DFT results

Within PET-OMat-S (machine-learned potential), Pd5V (space group Cmmm) (under biaxial strain of -1.6% in the (100) plane) is found to have an energy relative to the unstrained cell of 5.141 meV/atom and a mean in-plane stress, positive in tension of -3.606 GPa.

Within rVV10, C4H4Br2HgN2 (space group C2/c) is found to have a shear modulus (Hill average) of 4.29 GPa, a Young's modulus (Hill average) of 11.87 GPa, a Poisson's ratio (Hill average) of 0.383, a longitudinal speed of sound in a polycrystal of 2.407 km/s and a transverse speed of sound in a polycrystal of 1.049 km/s.

Within LDA, HfTi2S2Se4 (space group P3m1) (on the lattice of HfZr2S2Se4) (remark: doubtful: the gap is so narrow that the bands may be crossed or inverted) is found to have a calculated smallest direct gap of 0.079 eV.

Within MACE-MPA-0 (machine-learned potential), TaLu6O12 (space group R-3) is found to have a formation energy of -3.6 eV/atom.

CaLaGaSi (space group Amm2) was studied in PBEsol, where its bulk modulus equals 57 GPa.

Within PBEsol, MnCo4Ga3 (space group Pmmm) (+0.8% biaxial strain in the (100) plane) is found to have a net magnetic moment of 0.6 μB/atom.

As4Te3 (space group R-3m) (under biaxial strain of -0.8% in the (0001) plane) was studied in HSE06, where its calculated band gap equals 0.0 eV.

Sn2Ni3CoY4 (space group Cm) (-1.5% biaxial strain in (010), no Poisson relaxation) was studied in HSE06, where its calculated band gap equals 0.0 eV.

Within PBEsol, Ga2Rh4CrAl (space group P4/mmm) (external pressure of 9 GPa) is found to have a volume of 13 Å³/atom.

Within rVV10, CuOF (space group C2/m) is found to have a net magnetic moment of 0.3 μB/atom.

yttrium nickel borocarbide (space group I4/mmm) ([001]–[100] shear strain: +1.5%) was studied in r2SCAN, where its mean distance to the nearest neighbour equals 1.853 Å, its shortest distance from Ni to its first shell of neighbours equals 2.072 Å and its longest distance from Ni to its first shell of neighbours equals 2.084 Å.

AgAlO2 (space group R-3m) (on the lattice of AgGaO2) was studied in HSE06, where its calculated smallest direct gap equals 4.222 eV.

Within r²SCAN+rVV10, C6H6Cl6FeO9Ru2 (space group P-1) (external pressure of 1.5 GPa) is found to have a net magnetic moment of 0.1 μB/atom.

Within r2SCAN, Ca3GeO5 (space group P-43m) is found to have a volume of 14 Å³/atom.

C5H9NO3S (space group P1) (external pressure of 3 GPa) was studied in rVV10 (remark: without LO-TO splitting), where its highest zone-center phonon frequency equals 3321 cm-1. In the lab, C5H9NO3S (P1) at ambient pressure shows a highest zone-centre phonon of 3390 cm⁻¹ (FTIR).

BeMgGe2As4 (space group I-42m) was studied in PET-MAD-S 1.6 (machine-learned potential) (remark: without LO-TO splitting), where its highest zone-center phonon frequency equals 504 cm-1.

Cd5SSeTe3 (space group R3m) (R3m atomic arrangement with 29% mixed pairs) was studied in SevenNet-l3i5 (machine-learned potential), where its volume equals 33 Å³/atom.

Within r2SCAN, Pd4Cd5 (space group C2/m) is found to have a reflectance at 589 nm of 64.21 %, a refractive index at 589 nm of 1.273, an extinction coefficient at 589 nm of 3.010, a refractive index at 193 nm of 1.059 and an extinction coefficient at 193 nm of 1.587.

Fe9Y2Lu (space group R-3m) was studied in PBEsol, where its formation energy equals -0.1 eV/atom.

double perovskite Ba2YSbO6 (space group Fm-3m) was studied in evGW0@r²SCAN, where its calculated smallest direct gap equals 6.367 eV and its median energy of the optical transitions equals 11.53 eV.

Within PBEsol, Sc3S4 (space group C2/m) (under biaxial strain of -2.25% in the (010) plane) is found to have a volume of 19 Å³/atom.

Within BLYP, Bi2Ca5O2 (space group P4/mmm) (under biaxial strain of +2.4% in the (001) plane) is found to have an energy relative to the unstrained cell of 9.329 meV/atom and a mean in-plane stress, positive in tension of 2.479 GPa.

Within r²SCAN+D3(BJ), Bi3S4 (space group R-3m) (under biaxial strain of +0.8% in the (0001) plane) is found to have a strain normal to the (0001) plane of -1.131 %.

Within LDA, manganese mononitride (space group I4/mmm) (under biaxial strain of +1% in the (001) plane) is found to have a net magnetic moment of 0.0 μB/atom.